DFT results

La2InTe [R-3m] (R-3m configuration) was studied in DFT (PBEsol), where its theoretical band gap equals 0.00 eV.
Within B3LYP, Cu3TaS3Te [R3m] (+1% uniaxial strain along [1-100]) is found to have a theoretical band gap of 2.91 eV.
L12 TiPd3 ((111) plane strained biaxially by -3%) was studied in PBEsol+DMFT, where its theoretical band gap equals 0.00 eV.
MnFe2SiGe [Pmm2] was studied in r2SCAN meta-GGA, where its theoretical band gap equals 0.00 eV.
Within LDA (VWN), Nb2MoRu4Ag [P4/mmm] (-3% biaxial strain in the (001) plane) is found to have a theoretical band gap of 0.00 eV.
Within evGW0@r2SCAN, LiTaO3 [R-3c] is found to have a theoretical band gap of 4.99 eV. In experiments on LiTaO3 (R3c), the band gap is 4.7 eV.
Within DD-RSH-CAM, Kr [Fm-3m] is found to have a theoretical band gap of 12.54 eV. Measurements on Kr (solid, Fm-3m) find a band gap of 11.7 eV (20 K, optical absorption).
Within DD-r2SCANH, Se3Te2 [Cc] ((001) biaxial strain, ε∥ = +3.6%, ε⊥ = 0) is found to have a theoretical band gap of 1.56 eV. In the lab, Te0.4Se0.6 (alloy, P3121) shows a band gap of 1.25 eV (film, transmittance and reflectance).
NdAlSi2 [P-3m1] ((0001) plane strained biaxially by +1.6%) was studied in HISS, where its theoretical band gap equals 0.00 eV.
Within DFT (PBEsol), NaBBr4 [Cmcm] is found to have a theoretical band gap of 4.19 eV.
Ti5MoFe6 [Immm] was studied in DFT (PBEsol), where its theoretical band gap equals 0.00 eV.
Within HSE06 hybrid DFT, SnMoSe3Te [Pm] is found to have a theoretical band gap of 0.00 eV.